Simulation summary

YIrNiP2 in I-4m2 by r2SCAN -> cell volume per atom 14.9 Å3/atom
Co3Ir3Ni2Si4 in #121 by LDA -> cell volume per atom 12.8 Å3/atom
TiMo2VSi4 in #25 by PBEsol -> cell volume per atom 13.9 Å3/atom
Cu2GeCl6 in R-3 by LDA -> cell volume per atom 19.1 Å3/atom
GaAl4P5 in Imm2 by PBEsol -> cell volume per atom 20.4 Å3/atom
orthorhombic potassium niobium oxide, -1.2% biaxial strain in the (001) plane by revTPSS -> cell volume per atom 12.9 Å3/atom [experiment: unstrained KNbO3 (Amm2): volume 12.94 Å³/atom (diffraction)]
zirconium(IV) sulfide in #166, -1% biaxial strain in the (0001) plane by PET-OMAD-S+D3(BJ) (machine-learned potential) -> cell volume per atom 20.3 Å3/atom
Sn6Se2Te3S in #5 by rev-vdW-DF2 -> cell volume per atom 31.1 Å3/atom
Zn3SSe2 in #119 by r2SCAN -> cell volume per atom 21.6 Å3/atom
NbVCl6 in I4/mmm by r2SCAN (remark: not the ground state) -> cell volume per atom 28.8 Å3/atom
LaYV2O8 in #119, at 6 GPa by MACE-MPA-0 (machine-learned potential) -> cell volume per atom 14.1 Å3/atom
Y2PtCd in #225 by mBEEF -> cell volume per atom 23.2 Å3/atom